First-principles data

RPBE gives NbAs (space group #109) a theoretical band gap of 0.00 eV. Experimentally, it has a band gap of 0 eV (metallic, no gap).